First-principles data

the Na-Cd-Sn compound Na2CdSn (P63/mmc) was studied in r²SCAN, where its volume equals 27.1 Å³ per atom. Experiment gives Na2CdSn (P63/mmc) a volume of 27.25 Å³/atom (diffraction).
Se (Pm-3m) was studied in PBE+D3(BJ), where its volume equals 21.8 Å³ per atom. Experiment gives Se (P21/c) a volume of 29.25 Å³/atom (150 K, diffraction).
Within BLYP, ordered Zr0.25Ti0.75Si0.5Ge0.5 (Pmm2) is found to have an energy of formation of -0.31 eV per atom.
Ge2SnN4 (Pm) was studied in PET-OMat-S (machine-learned potential) (remark: without LO-TO splitting), where its top optical phonon equals 844 cm⁻¹.
Sr4MgTi3O10 (I-4m2) was studied in GGA-PBE (remark: doubtful: it includes the strain energy of another functional's geometry), where its energy of formation equals -2.75 eV per atom.
Within GGA-PBE, the potassium chloride KCl is found to have a calculated band gap of 5.20 eV. When it is measured, the band gap is 8.5 eV (NaCl type).
the Ni-Pt-Cu compound NiPtCu6 (Fm-3m) was studied in RPBE, where its density of states at the Fermi level equals 0.506 states/eV per atom.
Within RPBE, ordered SnHf0.5Ti0.5O3 (I4mm) is found to have a calculated band gap of 1.54 eV.
Within DFT-LDA, Mo2C (Pbcn) (-0.5% biaxial strain in the (001) plane) is found to have a calculated band gap of 0.00 eV. In experiments on unstrained Mo2C (Pbcn), the band gap is 0 eV (a metal, no gap).
h-BN (P63/mmc) (+1% uniaxial strain along [11-20]) was studied in GFN1-xTB (tight binding) (remark: doubtful), where its hole mass (harmonic mean over directions) equals 1.260 m_e.
the Mn-Fe-Ni compound MnFe2Ni9 (Cmmm) (pressure: 9 GPa) was studied in GGA-PBEsol, where its longest distance from Mn to its first shell of neighbours equals 2.461 Å and its change in volume equals -3.728 %.
Within PBE+D3(BJ), HfPtS2Se2 (P3m1) is found to have a density of 7.610 g/cm³, a mean distance to the nearest neighbour of 2.510 Å, a lattice constant a of 3.643 Å, a lattice constant c of 22.61 Å and a mean distance from the Hf site to its 6 nearest neighbours of 2.599 Å.
A two-dimensional structure of lead tin oxide PbSnO2 (+1.5% uniaxial strain along the shortest lattice vector) was studied in HSE (remark: doubtful), where its ionization potential equals 6.33 eV.
Within GGA-PBEsol, HfNF (F-43m) (-1.2% uniaxial strain along [111]) (remark: without LO-TO splitting) is found to have a top optical phonon of 547 cm⁻¹.
Ga2SeS (P63mc) (-1.5% biaxial strain in the (0001) plane, other dimensions held) was studied in r2SCAN+D3(BJ), where its calculated smallest direct gap equals 2.115 eV.
Within DFT-LDA, SbB3N4 (P-6m2) (with the lattice vectors of AlB3N4) is found to have a density of states within about 0.2 eV of the Fermi level of 0.193 states/eV per atom.
Within r²SCAN, SnCdS2 (P4/mmm) (+1% uniaxial strain along [100]) is found to have a lowest optical phonon at the zone centre (negative if imaginary) of 43.88 cm⁻¹.
Within GGA-PBE, the zirconium carbide ZrC2 (I41/amd) is found to have an energy of formation of 1.56 eV per atom.
Within HSE, the hafnium tin oxide HfSnO4 (P-4m2) (with the lattice vectors of HfTiO4) is found to have a calculated smallest direct gap of 3.891 eV.
Ti2NbC2N (I4mm) was studied in GGA-PBEsol, where its energy of formation equals -1.17 eV per atom.
ordered Mg0.25Cd0.5Zn0.25O (Pm) was studied in PBE+D4 (remark: doubtful: it includes the strain energy of another functional's geometry), where its energy of formation equals -1.59 eV per atom.
Within GGA-PBE, the cadmium indium selenide CdIn2Se4 (Fd-3m) (with the lattice vectors of CdIn2S4) is found to have a mean electron mass of 0.07 electron masses. Experiment gives unstrained CdIn2Se4 (α, P-42m) an electron mass of 0.15 m_e (300 K, thermoelectric power).
Si7C (P-43m) (-4.5% biaxial strain in the (001) plane) was studied in GFN1-xTB (tight binding), where its volume equals 18.1 Å³ per atom.
Within r²SCAN, the magnesium nickel tantalum oxide MgNi2Ta2O8 (C2/c) is found to have a calculated gap between filled and empty bands at the mesh's k-points, which can be wider than the band gap (0 if under 0.1 eV) of 2.48 eV.
the lithium tantalum oxide LiTaO3 (Pnma) was studied in GGA-PBE, where its density equals 7.297 g/cm³, its mean distance to the nearest neighbour equals 1.951 Å, its lattice constant a equals 5.116 Å, its lattice constant b equals 8.850 Å, its lattice constant c equals 4.742 Å and its shortest distance from Ta to another atom equals 1.919 Å. In the lab, LiTaO3 (R3c) shows a density of 7.5 g/cm³ (single crystal).
Within PET-OMat-S (machine-learned potential), the Co-Cu-Sn compound Co5CuSn2 (Pmm2) is found to have a shear modulus (Hill average) of 45.46 GPa and a Young's modulus (Hill average) of 123.2 GPa.
NbN (P63mc) was studied in GGA-PBE, where its density of states within about 0.2 eV of the Fermi level equals 0.292 states/eV per atom and its mean Fermi velocity equals 3.100 10⁵ m/s.
ordered Sn0.5Si2.5C (Cm) (biaxial ε∥ = -3%, (001) plane) was studied in GFN1-xTB (tight binding), where its density of states within about 0.2 eV of the Fermi level equals 0.368 states/eV per atom and its mean in-plane stress, positive in tension equals -1.828 GPa.
Within GGA-PBE, the iron cobalt sulfide Fe3Co3S8 (R-3m) is found to have a net moment of 0.24 μB per atom.
Within GGA-PBEsol, ZrTaW4N6 (P3m1) (+0.5% biaxial strain in the (0001) plane) is found to have a strain normal to the (0001) plane of -0.460 %.
Within AM05, ordered PbSe0.5Te0.5 (P4/mmm) is found to have a volume of 31.4 Å³ per atom.
Within GGA-PBE, the scandium zinc aluminum oxide ScZnAlO4 (R3m) is found to have a calculated band gap of 3.56 eV.